Crystal  Space group  Case  experiment  Theory  Remark  Calculated E_gap [eV]
LiMnGe2O6  C2/c  -  -  r2SCAN+U  -  1.5
DyInS3  R32  -  -  hybrid DFT (HSE06)  4f levels left out  2.2
Ra2ZrTiO6  P4mm  -  -  r2SCANh  -  3.7
silicon(IV) fluoride  I-43m  -  -  rev-vdW-DF2  -  7.7
LiAgSe  Fddd  -  -  hybrid DFT (HSE06)  -  1.4
LaPdZn4Ga2  P4/mmm  -  -  DFT (r2SCAN)  -  0.0
wurtzite-derived magnesium germanium nitride  -  -  MgGeN2 (Pna21): band gap 4.28 eV (film, optical transmittance)  hybrid DFT (HSE06)  -  4.1
gallium orthotantalate  P21212  -  GaTaO4 (P2/c): band gap 4.61 eV (powder, diffuse reflectance)  hybrid DFT (HSE06)  -  4.4
Mg3TeS2  Pnma  -  -  DFT (r2SCAN)  -  3.5
Co  Fm-3m  -  band gap 0 eV (A1, metallic, no gap)  DFT-PBE  -  0.0
Rb2LiAlF6  P-3m1  -  -  hybrid DFT (HSE06)  -  9.4
Ba4Cu3MnO12  Im-3m  -  -  DFT (r2SCAN)  -  0.0
BaAl2  Fd-3m  -  -  DFT (r2SCAN)  -  0.0
Cs3PbF5  P63mc  -  -  hybrid DFT (HSE06)  -  5.8
RbTl3Br2Cl2  R-3m  -  -  hybrid DFT (HSE06)  -  3.6
Li2Ni3F12  R-3  -  -  r2SCAN+U  -  1.7
SrTa4O11  P6322  -  -  hybrid DFT (HSE06)  -  5.1
ZrGeTe  P4/nmm  no spin  ZrGeTe (tetragonal ZrSiS-type (PbFCl-type), P4/nmm): band gap 0 eV (metallic, no gap)  DFT-PBE  -  0.0
Sc2TiPt5  P4/mmm  -  -  DFT-PBE  -  0.0
chromic arsenite  P63mc  -  -  r2SCAN+U  -  3.3
Ba3InO4Cl  P-43m  -  -  r2SCANh  -  3.9
Bi4O5Te  C2/m  -  -  hybrid DFT (HSE06)  -  2.1
CsClO4  I41/amd  -  -  hybrid DFT (HSE06)  -  7.7
B2CSe  I-42d  -  -  hybrid DFT (HSE06)  -  1.6
half-Heusler TaCoSn  F-43m  -  -  DFT-PBE  -  1.1
Hg2P2Se6  C2/c  -  -  hybrid DFT (HSE06)  -  1.9
CsAlS2  I-42d  -  -  DFT-PBE  -  3.3
AgSe  P63/mmc  -  -  DFT (r2SCAN)  -  0.0
calcium dibromide  P21/c  -  -  r2SCAN+rVV10  -  5.1
Cs2Hg3Te4  Pnma  -  -  r2SCAN+rVV10  -  0.9
Zn2PdO3  P2/m  -  -  DFT (r2SCAN)  -  0.6
EuTe  F-43m  -  EuTe (NaCl structure, Fm-3m): optical gap 2.0 eV (300 K, absorption edge, optical absorption)  r2SCAN+D3  -  0.7